rhombohedral BiFeO3 (pressure: 3 GPa) was studied in PBEsol+U, where its cell volume per atom equals 12 Å³ per atom. As measured, BiFeO3 (R3c) at ambient pressure has a volume of 12.36 Å³/atom (296 K, diffraction).

Mg4SnN4 (P-43m, cubic) was studied in DFT-PBE, where its cell volume per atom equals 14 Å³ per atom.

alpha-NaS (P-62m, hexagonal) (pressure: 0.5 GPa) was studied in PET-OMAD-S (machine-learned potential), where its cell volume per atom equals 22 Å³ per atom. Measurements on NaS (R-3m) at ambient pressure find a volume of 26.23 Å³/atom (diffraction).

NbPtS4 (P2/m, monoclinic) was studied in DFT (LDA), where its cell volume per atom equals 18 Å³ per atom.

Ga3V3N8 (P-6) (+1.6% uniaxial strain along [11-20]) was studied in DFT-r2SCAN, where its cell volume per atom equals 13 Å³ per atom.

AsAl2BN4 (Cm, monoclinic) (pressure: 6 GPa) was studied in DFT-PBEsol, where its cell volume per atom equals 9 Å³ per atom.

TaSbO5 (I4mm, tetragonal) was studied in CHGNet 0.3.0 (machine-learned potential), where its cell volume per atom equals 19 Å³ per atom.

Within DFT-PBE, Cs4GaNbBr12 (R-3m) is found to have a cell volume per atom of 39 Å³ per atom.